[r2SCAN+rVV10] Ta2O5 in Cmmm: theoretical bandgap = 2.64 eV [measured: Ta2O5 (phase not stated): band gap = 4.2 eV (300 K)]
[HSE06@PBE] GaInPAs in I2_12_12_1: theoretical bandgap = 1.13 eV
[HSE06 hybrid DFT] CaPbTi2O6 in P4mm, +1.5% uniaxial strain along [110]: theoretical bandgap = 3.04 eV
[DFT-LDA] HfSi2O6 in C222, +3.6% shear deformation between [100] and [010]: theoretical bandgap = 4.78 eV
[RPBE] ZrHfGe2O8 in Pm: theoretical bandgap = 3.72 eV
[HSE06@PBE] MgZnO2 in P4/mmm, -1.5% biaxial strain in the (100) plane: theoretical bandgap = 3.33 eV [measured: MgZnO2 (alloy, P63mc): band gap = 4.5 eV (film)]
[LAK] Ti2CSi in R-3m: theoretical bandgap = 0.00 eV
[MS2] Al3As2Sb in I-4m2: theoretical bandgap = 1.50 eV
[r2SCAN meta-GGA] VNb2N3 in P-6m2, biaxially strained by +2.4% in the (0001) plane: theoretical bandgap = 0.00 eV
[HSE06 hybrid DFT] Al5Sc3N8 in Pm: theoretical bandgap = 4.58 eV
[PW91] CoAg in P-6m2: theoretical bandgap = 0.00 eV
[vdW-DF-cx] Pb2RbCsBr6 in P4/mmm: theoretical bandgap = 1.75 eV
[r2SCAN meta-GGA] TaAlO4 in Pnc2: theoretical bandgap = 4.15 eV
[HSE06@PBE] Al3GaZn2O8 in Cm, -3% strain along the [001] axis, no transverse cell relaxation: theoretical bandgap = 4.17 eV
[SCAN] FeSe in P4/nmm, biaxially strained by -1.5% in the (001) plane (remark: doubtful): theoretical bandgap = 0.00 eV
[r2SCAN meta-GGA] Zn3MgO4 in P3m1, +1.6% (0001) biaxial strain, out-of-plane dimension fixed: theoretical bandgap = 1.63 eV [measured: Mg0.25Zn0.75O (alloy, wurtzite, P63mc): band gap = 3.8 eV (film, 300 K, optical absorption)]
[LAK] calcite CaCO3 in R-3c: theoretical bandgap = 5.78 eV
[optB88-vdW] AlGaNSb in P3m1, same cell size and shape as GaAlNAs: theoretical bandgap = 0.00 eV
[PBE+rVV10L] NbInBa2O6 in P4/mmm, biaxially strained by +2% in the (001) plane: theoretical bandgap = 0.24 eV
[HSE06@PBE] Al2PAs in P3m1, +3.6% biaxial strain in the (0001) plane: theoretical bandgap = 1.93 eV
[DFT (PBEsol)] YVCoCu in Amm2, on the lattice of YVCoAu: theoretical bandgap = 0.00 eV
[revPBE] ZnCdS2 in P3m1: theoretical bandgap = 1.49 eV
[DFT-LDA] TiWP2Cl2 in P-6m2, same cell size and shape as WCrP2Cl2: theoretical bandgap = 0.00 eV
[GW (G₀W₀@PBE)] GaAl2P3 in P3m1: theoretical bandgap = 2.19 eV